PBEsol predicts that Li<sub>3</sub>AlGa<sub>2</sub>O<sub>6</sub> (C2/m, #12) has a cell volume per atom of 8.6 Å^3/atom.

As measured, SiO2 (P63/mmc) has a volume of 15.23 Å³/atom (diffraction). r²SCAN+D3(BJ) predicts that high tridymite (SiO<sub>2</sub>) has a cell volume per atom of 16.8 Å^3/atom.

MACE-MPA-0+D3(BJ) (machine-learned potential) gives CdHgZn2Se3S (Pm) a cell volume per atom of 24.9 Å^3/atom.

PBEsol gives Cs2H2SeSO8 (Pc) a cell volume per atom of 16.9 Å^3/atom.

RPBE predicts that BeZnSeTe (P3m1, #156) has a cell volume per atom of 24.5 Å^3/atom.

r2SCAN predicts that Sc<sub>2</sub>S<sub>2</sub>Se (I-4m2, #119) has a cell volume per atom of 24.3 Å^3/atom.

SevenNet-0 (machine-learned potential) gives Lu5Sc3Te (P-62m) a cell volume per atom of 27.0 Å^3/atom.

PBEsol gives Ba<sub>3</sub>GeO<sub>5</sub> (I4/mcm, #140) a cell volume per atom of 17.2 Å^3/atom.

Experimentally, LaTiO3 (Pm-3m) has a volume of 12.05 Å³/atom (diffraction). PBEsol predicts that LaTiO<sub>3</sub> (I4/mcm, #140) has a cell volume per atom of 11.9 Å^3/atom.

PET-OMAD-S+D3(BJ) (machine-learned potential) gives 2H-SnS2 (P-3m1) a cell volume per atom of 21.0 Å^3/atom.

PBEsol gives SnCdTe<sub>2</sub> (R-3m, #166) a cell volume per atom of 28.7 Å^3/atom.

vdW-DF-cx predicts that Ta2Se5 (C2/m) has a cell volume per atom of 22.4 Å^3/atom.

SevenNet-0 (machine-learned potential) predicts that SiGe (P6<sub>3</sub>/mmc, #194) has a cell volume per atom of 21.9 Å^3/atom.

PBEsol gives Al<sub>3</sub>InSb<sub>3</sub>N (R3m, #160) a cell volume per atom of 24.6 Å^3/atom.

Experimentally, NbN (P-6m2) has a volume of 10.44 Å³/atom (diffraction). MACE-MPA-0 (machine-learned potential) gives WC-type NbN a cell volume per atom of 10.9 Å^3/atom.

Experimentally, EuS (Fm-3m) has a volume of 26.58 Å³/atom (diffraction). PBEsol predicts that EuS (Fm-3m, #225) has a cell volume per atom of 23.3 Å^3/atom.

EAM (force field) gives CuAu-type NiPt a cell volume per atom of 12.6 Å^3/atom.

PET-MAD-S 1.6 (machine-learned potential) predicts that TaNb<sub>2</sub>C<sub>3</sub> (R32, #155) has a cell volume per atom of 11.6 Å^3/atom.

PET-OMAD-S (machine-learned potential) gives alpha-ThSi2-type LaSi2 (I41/amd) a cell volume per atom of 20.9 Å^3/atom.

PET-OMat-S (machine-learned potential) gives La<sub>2</sub>ZnHg (Fm-3m, #225) a cell volume per atom of 28.4 Å^3/atom.

PBEsol predicts that MgHg<sub>2</sub>STe<sub>2</sub> (P3m1, #156) has a cell volume per atom of 30.8 Å^3/atom.

When CrB (Cmcm) is measured, the volume is 8.55 Å³/atom (diffraction). PBEsol gives tetragonal CrB (I41/amd) a cell volume per atom of 8.1 Å^3/atom.

PBEsol predicts that Pb3Sn2S5 (C2/m) has a cell volume per atom of 24.9 Å^3/atom.

PET-MAD-S 1.6 (machine-learned potential) gives K<sub>3</sub>Ba (Fm-3m, #225) a cell volume per atom of 72.3 Å^3/atom.

MACE-MPA-0 (machine-learned potential) gives SnSiO4 (Immm) a cell volume per atom of 10.3 Å^3/atom.

Experiment gives Se (P21/c) a volume of 28.47 Å³/atom (173 K, diffraction). PBEsol predicts that Se (Pm-3m, #221) has a cell volume per atom of 21.7 Å^3/atom.

MACE-MPA-0 (machine-learned potential) predicts that Al<sub>3</sub>GaO<sub>6</sub> (Cm, #8) has a cell volume per atom of 10.0 Å^3/atom.

Experimentally, LaPd3 (Pm-3m) has a volume of 18.85 Å³/atom (diffraction). PBEsol predicts that L12 LaPd3 (Pm-3m) has a cell volume per atom of 18.0 Å^3/atom.

As measured, ZnP2 (P41212) has a volume of 19.82 Å³/atom (diffraction). PBEsol gives ZnP<sub>2</sub> (P4<sub>1</sub>2<sub>1</sub>2, #92) a cell volume per atom of 19.3 Å^3/atom.

PET-OMat-S+D3(BJ) (machine-learned potential) predicts that GaAlSb2 (C2) has a cell volume per atom of 29.0 Å^3/atom.

r2SCAN gives Ba<sub>3</sub>Sr<sub>3</sub>GaBiO<sub>2</sub> (P-4m2, #115) a cell volume per atom of 29.6 Å^3/atom.

rVV10 predicts that SnPbGe<sub>2</sub>Se<sub>4</sub> (Pm, #6) has a cell volume per atom of 27.1 Å^3/atom.